When GaTiZn (space group P6̄m2, #187) is calculated with HSE06 hybrid DFT, the Debye temperature (elastic) is 478.3 K.
We ran HSE06 hybrid DFT on Ge₇Si (space group P4̄m2, #115) (uniaxially strained by -2% along [110]) and found that its lowest zone-center optical phonon frequency (negative if imaginary) is 74.63 cm^-1.
We ran optB88-vdW on Ba₂CaH₆ (space group Fm3̄m, #225) and found that its lowest zone-center optical phonon frequency (negative if imaginary) is -274.1 cm^-1.
When Co₃Rh (space group Pm3̄m, #221) is calculated with SCAN (remark: doubtful: it includes the strain energy of another functional's geometry), the ΔEf is -0.1 eV per atom.
When Al4PAsSb2 (space group I-4) is calculated with PET-MAD-S 1.6 (machine-learned potential), the lowest zone-center optical phonon frequency (negative if imaginary) is 80.90 cm^-1, the mean phonon thermal conductivity κph at a temperature of 300 K is 27.48 W/m-K, the lattice thermal conductivity perpendicular to the c axis at 300 K is 28.54 W/m-K, the lattice thermal conductivity parallel to c (300 K) is 25.36 W/m-K and the directionally averaged lattice thermal conductivity at 300 K without isotope scattering is 27.95 W/m-K.
We ran PBEsol+DMFT on Al₃Ga₂RuSc₃ (space group P6̄2m, #189) and found that its long-time d-shell moment in the paramagnet (maximum over sites) is 0.050 Bohr magnetons, its largest instantaneous d-electron local moment is 1.421 Bohr magnetons and its quasiparticle mass renormalization is 1.029.
We ran DFT (PBEsol) on Ru₃Zn (space group P6̄m2, #187) and found that its Debye temperature (elastic) is 499.3 K.
When Ba₂O₆YZr (space group C2/m, #12) ((001)-plane biaxial strain: -1.2%) is calculated with DFT (PBEsol), the lowest zone-center optical phonon frequency (negative if imaginary) is 68.75 cm^-1.
When Br₂ClNbO (space group C2, #5) is calculated with DFT-LDA, the average electron effective mass is 3.63 m_e.
We ran DFT (PBEsol) on AlGaIn₂O₆ (space group P6̄m2, #187) ((0001)-plane biaxial strain: +0.8%) and found that its calculated bandgap is 1.7 eV.
When Cu₂NbRu (space group P4/mmm, #123) is calculated with HSE06 hybrid DFT, the ΔEf is 0.0 eV per atom.
When LaNb₂O₈Y (space group I4̄, #82) is calculated with HSE06 hybrid DFT, the average volume per atom is 13 A^3/atom.
When Ba₃O₉Sc₄ (space group R3̄, #148) ((112̄0)-plane biaxial strain: +1.5%) is calculated with r2SCAN meta-GGA, the calculated bandgap is 4.0 eV.
When Ba3Au2Zn2As4 (space group P-3m1) is calculated with MACE-MPA-0 (machine-learned potential), the lowest zone-center optical phonon frequency (negative if imaginary) is 32.04 cm^-1.
We ran r2SCAN meta-GGA on Ba₂O₆SSr (space group Fm3̄m, #225) and found that its average volume per atom is 14 A^3/atom.
We ran HSE06 hybrid DFT on Li₂PtSc (space group P4/mmm, #123) (pressure: 10 GPa) (remark: without LO-TO splitting) and found that its highest Γ-point phonon frequency is 481 cm^-1.
We ran HSE06 hybrid DFT on InSbSn (space group P3m1, #156) (uniaxially strained by +0.75% along [0001]) and found that its mean density of states in a window of roughly ±0.2 eV centred on EF is 0.309 states/eV per atom and its ⟨vF⟩ is 10.34 10⁵ m/s.
When MgTlBi (space group F-43m) is calculated with HSE06 hybrid DFT, the average volume per atom is 30 A^3/atom.
When B₂FeInO₆ (space group R3̄, #148) (+2% uniaxial deformation along [112̄0], cell otherwise fixed) is calculated with HSE06 hybrid DFT (remark: not the ground state), the mean NN distance is 1.523 Å, the shortest B nearest-neighbour distance is 1.377 Å and the longest B bond length in the first coordination shell is 1.380 Å.
When MgNa₂Se₄Zr (space group P2/m, #10) is calculated with rSCAN, the orientationally averaged effective hole mass (harmonic average) is 0.479 m_e.
We ran DFT-LDA on IF3 (space group Cmc21) (at 1 GPa) (remark: doubtful: it relaxed to a cell whose proportions differ from the given one's by over 8%; without LO-TO splitting) and found that its highest Γ-point phonon frequency is 553 cm^-1.
When unstrained BeO (wurtzite, P63mc) is measured, the band gap is 10.6 eV. We ran MN15 on BeO (space group P42/mnm) (+1% uniaxial strain along [110]) and found that its calculated minimum vertical band gap is 10.68 eV, its strain-induced change in total energy is 0.682 meV per atom and its uniaxial normal stress (compression negative) is 3.293 GPa.
We ran r2SCAN meta-GGA on Cd₃HgTe₄ (space group Pmm2, #25) and found that its ΔEf is -0.5 eV per atom.
We ran HSE06+BSE on CaMg₅Se₆ (space group C2/m, #12) (pressure: 2 GPa) and found that its refractive index at λ = 589 nm from the Bethe–Salpeter equation is 2.673.